Calculated properties

We ran GGA-PBEsol on GaAl (Cm) and found that its shortest interatomic distance is 2.829 Å.
We ran GGA-PBE on the (010) surface of In2GaAlSb4 (Cm) (9.1 Å film) and found that its nearest-neighbor distance averaged over all atoms is 2.734 Å, its separation of the film's two opposite outermost atomic planes is 7.558 Å and its shortest interatomic distance is 2.670 Å.
When Mg4SnSiO8 (F-43m) is calculated with MACE-MPA-0 (machine-learned potential), the heat of formation is -2.62 eV/atom.
When tungsten monophosphide (P-6m2) is calculated with GGA-PBE, the density of electronic states g(E) within roughly 0.2 eV on either side of the Fermi level is 0.376 states/eV per atom and the mean magnitude of the group velocity on the Fermi surface is 6.909 10⁵ m/s.
When the (001) facet of rock-salt cadmium monoxide (7.1 Å thick film) is calculated with GGA-PBE, the density of electronic states g(E) within roughly 0.2 eV on either side of the Fermi level is 0.059 states/eV per atom.
When HfZr3N4 (Pm-3m) is calculated with GGA-PBEsol, the density of electronic states g(E) within roughly 0.4 eV on either side of the Fermi level is 0.322 states/eV per atom, the GH is 161.8 GPa, the modulus of elasticity (Hill average) is 406.1 GPa, the highest Γ-point phonon frequency of the simulation cell is 510.5 cm^-1, the E_mix (ref. ZrN and HfN, both Fm-3m) is 2.172 meV atom⁻¹ and the ν_VRH is 0.255.
We ran LDA on the (001) facet of Ga2Al2SiO8 (C2/m) (14.9 Å thick film) and found that its valence band maximum below the vacuum level is 7.01 eV.
We ran PET-OMat-S (machine-learned potential) on the point defect Mn_Sb (next to 6 Se) in GeSb2Se2Te2 (R3m) (substitution level 1/8) (remark: doubtful: it includes the strain energy of another functional's geometry) and found that its substitutional energy is -0.36 eV.
We ran LDA on an ultrathin sheet of platinum disulphide (P-3m1) (3-layer slab) and found that its electron affinity is 5.14 eV.
When In5GaSbPAs4 (Pm) is calculated with GGA-PBE, the calculated E_gap is 0.00 eV.
When the (110) facet of B3 aluminum monophosphide (11.7 Å thick film) is calculated with GGA-PBE, the electron affinity is 4.43 eV.
When the (100) facet of MgZnF4 (Cmmm) (10.1 Å thick film) is calculated with GGA-PBE, the calculated smallest direct gap is 4.282 eV.
We ran GGA-PBEsol on the point defect N_O (next to 1 Ge and 2 Si) in GeSiO4 (Cmmm) (doped with 12.5% nitrogen and biaxially strained by +1% in the (001) plane (tetragonal {001})) and found that its lattice parameter a is 6.145 Å, its unit-cell parameter b is 6.202 Å, its unit-cell parameter c is 2.808 Å, its mean distance between the dopant and its 3 nearest neighbours is 1.877 Å and its lattice volume change on a per-atom basis is 1.037 %.
When the (11-20) surface of InAlPSb (P3m1) (8.5 Å film) is calculated with GGA-PBEsol, the surface energy σ is 0.54 J m-2.
When the (11-20) surface of CdZnSe2 (R3m) (8.1 Å film) is calculated with PBE+D3(BJ), the calculated smallest direct gap is 1.690 eV. Experimentally, bulk CdZnSe2 (alloy, F-43m) has a band gap of 2.1 eV (experimental value quoted from Adachi's 2009 compilation).
We ran rev-vdW-DF2 on a sheet of BN (Fmm2) (5 layers) and found that its calculated smallest direct gap is 4.381 eV. Experiment gives BN (hexagonal layered, P63/mmc) a smallest direct gap of 6.36 eV (film, 300 K, photocurrent excitation spectroscopy).
When NbWTi2O8 (Cm) is calculated with PET-MAD-S 1.6 (machine-learned potential) (remark: doubtful: the cell and its end members may not have kept one structure), the E_mix (ref. WTiO4 and NbTiO4, both Cm) is -12.91 meV atom⁻¹.
We ran GGA-PBE on the (110) facet of TiSnSe4 (Imma) (10.4 Å thick film) and found that its calculated E_gap is 0.49 eV.
We ran GGA-PBE on columbium (Im-3m) and found that its lattice parameter a is 3.306 Å, its volumetric mass density is 8.538 g/cc, its nearest-neighbor distance averaged over all atoms is 2.863 Å and its Nb–neighbour distance averaged over the 8 closest atoms is 2.863 Å. When it is measured, a = 3.301 Å (bcc, 293 K, hydrogen-free) and the density is 8.57 g/cm³ (bc cubic, 293 K).
When the (11-20) facet of PdAu (R-3m) (7.1 Å thick film) is calculated with GGA-PBE, the electron work function is 4.89 eV.
When Sc2InN3 (C2/m) is calculated with LDA, the cell volume per atom is 11.4 Å3/atom.
We ran GGA-PBE on CoNiGeSi (P21) and found that its cell volume per atom is 12.0 Å3/atom.
We ran PET-MAD-S 1.6 (machine-learned potential) on TiPtSi2 (Pmn21) and found that its heat of formation is -0.59 eV/atom.
We ran HSE on a sheet of TeCrO6 (Pm) (1 layer) (remark: doubtful) and found that its electron affinity is 6.50 eV.
We ran GGA-PBEsol on the neutral point defect In_Te in rock-salt indium(II) telluride (supercell of 32 atoms) and found that its avg. 1NN radial relaxation around the defect (+ outward, − inward) is -0.060 Å and its largest atomic shift in the host crystal is 0.060 Å.
We ran HSE on the (110) facet of diamond cubic elemental silicon (Fd-3m) (5.8-Å-thick slab passivated with hydrogen) and found that its valence band maximum below the vacuum level is 5.27 eV.
We ran PW91 on the (110) facet of Mg2PtAg (P4/mmm) (8.8 Å thick film) (remark: doubtful) and found that its density of electronic states g(E) within roughly 0.2 eV on either side of the Fermi level is 0.300 states/eV per atom.
We ran GGA-PBE on a neutral W vacancy in NbW (Cmmm) (32-atom cell) and found that its density of electronic states g(E) within roughly 0.4 eV on either side of the Fermi level is 0.790 states/eV per atom.
We ran LDA on the (100) facet of niobium(IV) sulfide (P42/mnm) (9.0 Å thick film) (remark: doubtful: it includes the strain energy of another functional's geometry) and found that its surface energy σ is 0.77 J m-2.
When Sr2TiSnO6 (Fm-3m) is calculated with LDA (remark: doubtful: it includes the strain energy of another functional's geometry), the E_mix (ref. SrTiO3 and SrSnO3, both Pm-3m) is -2.498 meV atom⁻¹.
We ran PET-OMAD-S (machine-learned potential) on the (010) facet of CuIn2 (C2/m) (8.6 Å thick film) and found that its surface energy σ is 0.56 J m-2.
When the (110) facet of YPaO4 (I41/amd) (7.5 Å thick film) is calculated with r²SCAN, the electron affinity is 1.82 eV.